DFT-r2SCAN predicts that RhMgKCl$_{6}$ (space group P312) (remark: without LO-TO splitting) has a top optical phonon of 334 cm⁻¹.

DFT-r2SCAN predicts that Al$_{2}$GaPSb$_{2}$ (space group P3m1) (under biaxial strain of +1.2% in the (0001) plane) has a calculated band gap of 0.00 eV.

DFT-PBEsol gives Si$_{3}$Ge$_{2}$Sn (space group I$\bar{4}$m2) (-2.4% [001] uniaxial strain) a volume of 22.7 Å³ per atom.

DFT-r2SCAN gives Cu4Zn2Si2Se5S3 (space group P1) a hole mass (harmonic mean over directions) of 0.560 m_e, a highest zone-centre vibration of the computed cell of 480.7 cm⁻¹ and an energy of mixing from Cu2ZnSiS4 and Cu2ZnSiSe4 in the Pmn21 structure of 2.029 meV/atom.

DFT-PBEsol predicts that RhIrW$_{2}$ (space group P4/mmm) has an energy of formation of -0.24 eV per atom.

DFT-PBEsol gives cadmium sulfide (CdS) (space group P4$_{2}$/mnm) a calculated smallest direct gap of 1.181 eV. Experiment gives CdS (P63mc) a band gap of 2.4 eV (295 K).

r2SCANh predicts that Hg$_{6}$STe$_{5}$ (space group C222) (keeping the Cd$_{6}$STe$_{5}$ lattice) (remark: doubtful: the k-points may have missed a band edge, or a crossing of bands) has a calculated band gap of 0.17 eV.

N12 gives Na2CdSiSe4 (space group I-42m) a static permittivity of 13.6.

PET-OMAD-S (machine-learned potential) predicts that BiVBaO$_{6}$ (space group P312) has a shear modulus (Hill average) of 29.42 GPa, a Young's modulus (Hill average) of 78.71 GPa, an elastic constant C11 of 172.6 GPa, an elastic constant C12 of 105.5 GPa, an elastic constant C13 of 43.70 GPa and an elastic constant C33 of 82.22 GPa.

MACE-MPA-0+D3(BJ) (machine-learned potential) predicts that BaPbSO6 (space group P312) has a lowest optical phonon at the zone centre (negative if imaginary) of 53.59 cm⁻¹.

DFT-HSE06 predicts that RuTi$_{2}$Hf$_{2}$ (space group R$\bar{3}$m) (keeping the Ti$_{2}$Nb$_{2}$Ru lattice) has a density of states within about 0.2 eV of the Fermi level of 0.514 states/eV per atom.

MACE-MPA-0 (machine-learned potential) gives BiNbO4 (space group P2/c) a volume of 13.6 Å³ per atom. Experimentally, BiNbO4 (P-1) has a volume of 13.55 Å³/atom (diffraction).

DFT-PBEsol predicts that PdNiV$_{4}$ (space group Cmmm) ((001) biaxial strain, ε$_{∥}$ = +3%, ε$_{⊥}$ = 0) (remark: without LO-TO splitting) has a top optical phonon of 270 cm⁻¹.

GFN1-xTB (tight binding) predicts that Ti$_{3}$NbC$_{2}$N$_{2}$ (space group I4/mmm) has a lowest optical phonon at the zone centre (negative if imaginary) of 141.4 cm⁻¹.

SG4 predicts that B2 PdAl (space group Pm-3m) (+2.4% biaxial strain in the (001) plane, other dimensions held) (remark: without LO-TO splitting) has a top optical phonon of 214 cm⁻¹.

DFT-HSE06 gives Cs$_{4}$H$_{4}$TeS$_{3}$ (space group Cm) a lowest optical phonon at the zone centre (negative if imaginary) of 23.64 cm⁻¹.